formula & symmetry & method & average volume per atom [Å3/atom] & experiment \\
\hline
alpha-V2O5 & Pmmn & r2SCAN+rVV10 & 12.3 & volume 12.65 Å³/atom (diffraction) \\
Ce$_{4}$C$_{3}$N & #221 & r2SCAN & 17.2 & - \\